Computed values

Calculations on Ag2V2C (space group R-3m, no. 166) with optB86b-vdW yield a volume of 13 Å³ per atom.

Calculations on ZrHf2GeO8 (space group I-42m, no. 121) with HSE06 hybrid DFT yield a volume of 11 Å³ per atom.

Calculations on BaBi2S4 (space group R-3m) with r2SCAN+rVV10 yield a volume of 28 Å³ per atom.

Calculations on Al4BAs3Sb2 (space group R3m, no. 160) (at 1 gigapascals) with HSE06 hybrid DFT yield a volume of 23 Å³ per atom.

With r2SCAN+D4, we obtain for KS8 (space group I-4m2, no. 119) a volume of 28 Å³ per atom.

Calculations on TaSiAs (space group P4/nmm, no. 129) with DFT (PBEsol) yield a volume of 16 Å³ per atom. Experiment gives it a volume of 16.03 Å³/atom (diffraction).

With r2SCAN+rVV10, we obtain for orthorhombic SiS2 (space group Ibam) a volume of 24 Å³ per atom. When it is measured, the volume is 24.65 Å³/atom (diffraction).

With PET-OMat-S (machine-learned potential), we obtain for GaPt2Mn (space group Fm-3m, no. 225) a volume of 15 Å³ per atom.

Calculations on WAlO4 (space group Cmmm) (-1.5% uniaxial strain along [001]) with HSE06 hybrid DFT yield a volume of 10 Å³ per atom. In experiments on unstrained WAlO4 (C2/m), the volume is 9.78 Å³/atom (diffraction).

With r2SCAN+rVV10, we obtain for Pb5STe4 (space group R3m, no. 160) a volume of 42 Å³ per atom.

Calculations on AgCu3Ge2S4Te2 (space group P1, no. 1) with PBE0-1/3+SOC yield a volume of 22 Å³ per atom.

Calculations on GaPt4Si (space group P4/mmm, no. 123) with WC yield a volume of 16 Å³ per atom.

With HSE06 hybrid DFT, we obtain for Zn2MgSrHF7 (space group Amm2, no. 38) a volume of 13 Å³ per atom.

With PET-OMat-S (machine-learned potential), we obtain for Ge2SiC (space group P-4m2, no. 115) a volume of 17 Å³ per atom.

With r2SCAN meta-GGA, we obtain for SrCsCO3F (space group P-6m2, no. 187) a volume of 18 Å³ per atom.

Calculations on AlZnNi3Ca (space group P2/m, no. 10) (ε_[100] = -1.5%, uniaxial) with DFT (PBEsol) yield a volume of 14 Å³ per atom.

Calculations on AlTiZnGa (space group Pmmm) with mBEEF yield a volume of 15 Å³ per atom.

With HSE06 hybrid DFT, we obtain for Hf2SnNbO8 (space group Cmm2) a volume of 12 Å³ per atom.

With DFT-LDA, we obtain for GaBNP (space group Pmc21, no. 26) a volume of 11 Å³ per atom.

Calculations on Co8RhNi (space group P4/m, no. 83) with r2SCAN+rVV10 yield a volume of 11 Å³ per atom.

With DFT (PBEsol), we obtain for Bi2PbCd (space group I-42d, no. 122) a volume of 39 Å³ per atom.

With TPSS, we obtain for zinc-blende gallium mononitride a volume of 12 Å³ per atom. In experiments on GaN (P63mc), the volume is 11.52 Å³/atom (diffraction).

With SevenNet-l3i5 (machine-learned potential), we obtain for InPdZrLi (space group F-43m, no. 216) a volume of 18 Å³ per atom.

With SCAN+rVV10, we obtain for Ir2Ru (space group P-3m1, no. 164) a volume of 13 Å³ per atom.